Simulation summary

compound  symmetry  case  experiment  theory  remark  result
intermetallic Ti2TaMoAl12  P4/mmm, tetragonal  -  -  PET-OMat-S (machine-learned potential)  -  cell volume per atom 16 Å³/atom
4H-Ge  P63/mmc  +3% biaxial strain in the (10-10) plane  unstrained Ge (Fd-3m): volume 22.64 Å³/atom (298 K, diffraction)  DFT (LDA)  -  cell volume per atom 23 Å³/atom
BiSbSe$_3$  -  two-dimensional (2D) nanosheet, +1.5% biaxial strain in its plane  -  PBE0@PBE  doubtful  ionization potential 6.4 eV
HfW$_2$TiSi$_4$  Pm, #6  -  -  rSCAN  doubtful: it includes the strain energy of another functional's geometry  formation energy per atom -0.3 eV per atom